ordered LiTa₀.₅Nb₀.₅O₃ (space group R3̄) | GLLB-SC | effective mass of electrons 0.83 m_0
SrPbHf₂O₆ (space group P4/mmm) | DFT-PBE | C33 324.7 GPa | C44 74.53 GPa | Voigt-Reuss-Hill Poisson ratio ν_VRH 0.263 | longitudinal wave velocity of the polycrystalline aggregate 5.722 km/s | transverse wave speed cT in a polycrystalline solid 3.247 km/s | Debye characteristic temperature from elastic data 442.1 K
TiW (space group Cmmm), shear strain of +3.6% between the [010] and [100] directions | DFT-PBE | lowest optical phonon frequency at Γ (imaginary shown as negative) 144.5 cm^-1
L12 LaPb₃ | rev-vdW-DF2 | mean density of states in a window of roughly ±0.2 eV centred on EF 0.592 states/eV per atom
Re₂MoS₅Se, 2D form | DFT-PBEsol | calculated Eg 0.3 eV
Ba2N (space group R-3m) | r2SCAN+D3(BJ) (remark: doubtful) | unit cell dimension a 3.985 Å; vs measured: a = 4.029, c = 22.425 Å (293 K)
YAlTaNbO₈ (space group P2), uniaxial strain ∥ [010]: -1% | DFT-PBE | volume 12 A^3/atom
ordered PbZr₀.₅Ti₀.₅O₃ (space group Pmm2), shear strain of +2.25% between the [100] and [001] directions | DFT (LDA) (remark: doubtful) | harmonic average of the effective mass of holes over crystal directions 0.485 m_0
Ni2NBr (space group P3m1) | MS2 (remark: doubtful: it includes the strain energy of another functional's geometry) | ΔHf 0.4 eV per atom
TaVNb₂S₈, 2D form, isotropic in-plane strain of -2.4% | DFT-PBE | magnetic moment 0.1 Bohr magnetons per atom
V3Mn (space group Cmmm) | PET-OMat-S (machine-learned potential) (remark: without LO-TO splitting) | highest optical phonon frequency at Γ 267 cm^-1
AgInSeS (space group I2₁2₁2₁) | DFT-r2SCAN | calculated density 5.287 g/cm^3 | average distance from each atom to its closest neighbor 2.532 Å | unit cell dimension a 5.926 Å | b lattice parameter 6.089 Å | c 11.62 Å | average distance from the In site to its 4 nearest neighbors 2.545 Å
VTa₂NbS₈ (space group Pmmm), -3% (001) biaxial strain | DFT-PBEsol | magnetic moment 0.0 Bohr magnetons per atom
rutile MnF₂ (space group P4₂/mnm), +1.2% (001) biaxial strain | DFT-PBEsol (remark: not the ground state) | largest single-site spin moment (m_max) 4.480 μB | ΔE vs. the undeformed cell 0.892 meV per atom | average in-plane stress (tensile positive) 1.272 GPa; vs measured: unstrained MnF2 (rutile, P42/mnm): ordered moment = 5 μB (for Mn)
GdFe5Ge7 (space group Imm2) | PBE+U | largest single-site spin moment (m_max) 6.940 μB
β-Si₃N₄ | SevenNet-0+D3(BJ) (machine-learned potential) | volume 10 A^3/atom; vs measured: volume = 10.42 Å³/atom (diffraction)
Ta2O5 (space group Cmmm), -0.8% biaxial strain in the (001) plane | HSE06@PBE | calculated direct band gap 4.565 eV; vs measured: unstrained Ta2O5 (Amm2): band gap = 4.0 eV (powder, diffuse reflectance)
GaSb (space group P4/mmm) | DFT-r2SCAN | mean density of states in a window of roughly ±0.2 eV centred on EF 0.491 states/eV per atom | average electron speed at the Fermi level 10.09 10⁵ m/s
CoPt2NiAl4 (space group Amm2) | DFT-r2SCAN | mean density of states in a window of roughly ±0.2 eV centred on EF 0.410 states/eV per atom
Li2AgF6 (space group P-421m) | DFT-PBEsol | calculated density 3.670 g/cm^3 | average distance from each atom to its closest neighbor 1.922 Å | unit cell dimension a 4.880 Å | c 8.959 Å
ordered Mo₀.₇₅W₀.₂₅Se₂ (space group Pmm2) | PBE+D3(BJ) | maximum first-shell bond length around selenium 2.532 Å
α-AlPO₄ | SevenNet-0 (machine-learned potential) | volume 14 A^3/atom; vs measured: volume = 12.88 Å³/atom (298 K, diffraction)
Tb₂BiO₂ (space group I4/mmm), -1.5% (100) biaxial strain | DFT-PBE | magnetic moment 2.4 Bohr magnetons per atom
PdNi₃Sn₂Si₂ (space group Pm) | DFT-PBEsol | calculated density 7.950 g/cm^3 | average distance from each atom to its closest neighbor 2.361 Å | unit cell dimension a 5.272 Å | b lattice parameter 3.631 Å | c 6.285 Å | lattice parameter β (conventional cell) 90.31 °
PtSn₄ (space group Ccce), +0.5% (001) biaxial strain | DFT-r2SCAN | unit cell dimension a 6.496 Å | b lattice parameter 11.52 Å | c 6.439 Å | calculated density 9.232 g/cm^3 | average distance from each atom to its closest neighbor 2.808 Å | minimum first-shell coordination distance d_min of Pt 2.808 Å; vs measured: PtSn4 (orthorhombic PtSn4, Ccce): a = 6.418, b = 11.366, c = 6.384 Å (Ccce setting, diffraction refinement, on the paper's own axes)
TaNbCN (space group Pm), +3% uniaxial strain along [100] | DFT-r2SCAN | mean density of states in a window of roughly ±0.2 eV centred on EF 0.497 states/eV per atom | ΔE vs. the undeformed cell 4.378 meV per atom | uniaxial stress (tension positive) 3.712 GPa
W₂Mn₃Si (space group P6₃/mmc), ferromagnetic order | AM05 | mean density of states in a window of roughly ±0.4 eV centred on EF 1.087 states/eV per atom | spin polarisation near the Fermi level 31.67 % | largest single-site spin moment (m_max) 1.222 μB
Ti₂NbAl₅ (space group Pmm2), (100)-plane biaxial strain: -3%, cell clamped out of plane | DFT (LDA) | mean density of states in a window of roughly ±0.2 eV centred on EF 0.465 states/eV per atom
Sn₃CO₈ (space group C2) | DFT-r2SCAN (remark: without LO-TO splitting) | highest optical phonon frequency at Γ 1200 cm^-1
BiScO₃ (space group R3c) | DFT (LDA) | volume 13 A^3/atom; vs measured: BiScO3 (C2): volume = 13.73 Å³/atom (diffraction)
ordered ZnSn₀.₅Ge₀.₅N₂ (space group Pc), +1.5% strain along [001], no Poisson relaxation | DFT-PBE | calculated direct band gap 0.653 eV
TaWSSe₃ (space group P3m1), -1.2% (112̄0) biaxial strain | rVV10 | unit cell dimension a 3.369 Å | c 12.63 Å | calculated density 8.405 g/cm^3 | average distance from each atom to its closest neighbor 2.549 Å | minimum first-shell coordination distance d_min of Ta 2.598 Å | maximum first-shell bond length around tantalum 2.613 Å